DFT results

At the r²SCAN level, NdH2O2Cl (P21/m) shows a net magnetization of 0.50 μ_B/atom.

At the HSE level, Ru2CoNi2Al5 (P4/mmm) shows an electron spin polarization in an energy window around E_F of 3.27 % and a largest on-site spin moment of 1.085 Bohr magnetons.

According to GGA-PBEsol, a (101)-oriented surface of MnFe2Ni3 (P4/mmm) (4.8 Å film) has an electronic DOS in a window of about ±0.2 eV centered on the Fermi energy of 1.046 states/eV per atom, an electron spin polarization in an energy window around E_F of -43.29 % and a largest on-site spin moment of 3.389 Bohr magnetons.

According to HSE, antiperovskite InCo3N has a largest on-site spin moment of 1.094 Bohr magnetons.

At the GGA-PBEsol level, calcium on the magnesium site in MgZr9In2 (P4/mmm) (1 in 4) shows a substitutional energy of 1.67 eV.

At the HSE level, the (110) surface of HfMoO4 (I41/amd) (5.3 Å film) (remark: doubtful: two programs disagree under PBEsol) shows a computed bandgap energy of 2.58 eV.

According to r2SCAN+rVV10, the (001) surface of Ru4Ni (Immm) (19.6 Å film) has an electronic DOS in a window of about ±0.2 eV centered on the Fermi energy of 0.971 states/eV per atom.

At the HSE level, a (100)-oriented surface of Sr2MnTeO6 (I4/m) (8.4 Å film) (remark: not the ground state) shows a net magnetization of 0.37 μ_B/atom.

At the GGA-PBEsol level, nitrogen on the carbon site (next to 4 Si) in SnSi5C6 (C222) (1 in 12) shows a substitutional energy of -0.63 eV.

At the r²SCAN level, titanium on the ruthenium site in YRuSi (P4/nmm) (1 in 8) shows an electronic DOS in a window of about ±0.4 eV centered on the Fermi energy of 0.663 states/eV per atom.

At the r²SCAN level, a (001)-oriented surface of ZrCoGe (Pnma) (10.7 Å film) shows an electron work function of 3.40 eV.

At the GGA-PBEsol level, NbPd7 (Fmmm) shows an average volume per atom of 14.8 Å3/atom.

According to HSE12, the (101) surface of Sr4SnP (P4/mmm) (4.4 Å film) has a computed bandgap energy of 0.00 eV.

At the EV93 level, a (110)-oriented surface of Zr3Ti2Zn (P4/mmm) (6.4 Å film) shows an electron work function of 3.46 eV.

According to r2SCAN+D3(BJ)-ATM, a neutral sulfur vacancy in MgCdSTe (Pmm2) (32-atom cell, from the pure elements) has a formation energy of 3.81 eV.

At the GGA-PBEsol level, cadmium on the zinc site in Mg5Ag2Zn (Pbam) (1 in 4) shows an electronic DOS in a window of about ±0.4 eV centered on the Fermi energy of 0.298 states/eV per atom.

At the r²SCAN level, a (100)-oriented surface of Na2SrCoO4 (I-4) (11.4 Å film) shows an avg. NN distance r_NN of 1.986 Å, a slab thickness d between the centres of the outermost atoms of 10.32 Å and a minimum distance between any two atoms of 1.703 Å.

At the TASK level, a sheet of MgTe (R-3m) (3 layers) shows an ionisation energy of 6.01 eV.

According to r2SCAN+D3(BJ), Sn3GeO8 (Cm) has a computed width of the largest electronic gap close to E_F of 2.745 eV and a computed electronic gap between occupied and empty levels of 2.745 eV.

According to r²SCAN, InNiO3 (Pnma) (remark: doubtful: two programs disagree under PBEsol) has an electronic DOS in a window of about ±0.4 eV centered on the Fermi energy of 0.150 states/eV per atom.

At the rMS-RPBEl level, a (001)-oriented film of KNaZnSe2 (about 8 Å thick (on the ordered crystal's own axes)) shows a CBM depth below vacuum of 2.06 eV.

According to GGA-PBEsol, nickel on the zinc site in ilmenite-type zinc metatitanate (1 in 8) has a net magnetic moment of the simulation cell (spin only) of 2 Bohr magnetons and a largest on-site spin moment of 1.520 Bohr magnetons.

According to HSE, a (11-20)-oriented surface of AgNiS2 (P63/mmc) (8.3 Å film) has a computed bandgap energy of 0.00 eV.

At the r²SCAN level, C11b Cr2Al shows an electronic DOS in a window of about ±0.4 eV centered on the Fermi energy of 0.718 states/eV per atom.

At the r2SCAN+D4 level, LiCl (P42/mnm) shows an average volume per atom of 21.0 Å3/atom. In the lab, LiCl (Fm-3m) shows a volume of 17.00 Å³/atom (diffraction).

According to HISS, a neutral Ti-on-Hf antisite in HfTiO4 (Pnc2) (24-atom cell) has a computed width of the largest electronic gap close to E_F of 5.238 eV and a computed electronic gap between occupied and empty levels of 5.238 eV. As measured, HfTiO4 (orthorhombic, Pbcn) has an optical gap of 3.42 eV (nanostructure, nanocrystalline sputtered film, allowed indirect transition, optical transmission).

According to MACE-MPA-0 (machine-learned potential), a neutral Ca-on-Ba antisite in BaCaAu2As2 (P-3m1) (24-atom cell, from the pure elements) has a formation energy of 0.45 eV.

According to HSE, cadmium on the aluminum site in GeAl2O4 (Ama2) (1 in 12) has a computed width of the largest electronic gap close to E_F of 2.525 eV, a computed electronic gap between occupied and empty levels of 2.050 eV, a net magnetic moment of the simulation cell (spin only) of 1 Bohr magnetons and a largest on-site spin moment of 0.193 Bohr magnetons.

At the GGA-PBEsol level, a (110)-oriented surface of Sc5CoNi4 (P4/mmm) (6.6 Å film) shows a net magnetization of 0.00 μ_B/atom.

At the GGA-PBEsol level, Mn5ZnGa2 (I4/mmm) (remark: doubtful; without LO-TO splitting) shows a top zone-centre optical mode of 276 cm-1.

At the HISS level, Cd2Zn3Te5 (Cm) shows a computed width of the largest electronic gap close to E_F of 2.190 eV and a computed electronic gap between occupied and empty levels of 2.190 eV. Measurements on Cd0.4Zn0.6Te (alloy, zincblende, F-43m) find an optical gap of 1.7 eV (film, direct, thermally evaporated, annealed at 400 C in Ar, UV-VIS-NIR spectroscopy).

According to r²SCAN, a (001)-oriented surface of Zr3Zn4In2 (C2/m) (14.7 Å film) has a surface energy of 1.36 J/m².